Simulation summary

When V5Zn (Cmmm) is calculated with HSE, the electronic density of states near the Fermi level (within about 0.2 eV) is 0.592 states/eV per atom.

When wurtzite AlAs (P63mc) (at 2 GPa) is calculated with GFN1-xTB (tight binding), the volume is 21.1 A^3/atom. When AlAs (F-43m) at ambient pressure is measured, the volume is 22.67 Å³/atom (diffraction).